gamma-brass Au9In4: theory against experiment

Volume
- calculated, BEEF-vdW: 20.24 Å³/atom
- calculated, r2SCAN: 18.9 Å³/atom
- calculated, PET-OMat-S (machine-learned potential): 19.48 Å³/atom
- calculated, PBEsol: 18.39 Å³/atom
- lab: 18.34 Å³/atom (diffraction)

Density
- calculated, r2SCAN: 15.07 g/cm³
- lab: 15.6 g/cm³ (Al4Cu9 type)

Lattice constant a
- calculated, r2SCAN: 9.942 Å
- lab: 9.82 Å (γ' (γ-brass type), idealised formula of phase with homogeneity range)
- lab: 9.829 Å (Al4Cu9 type)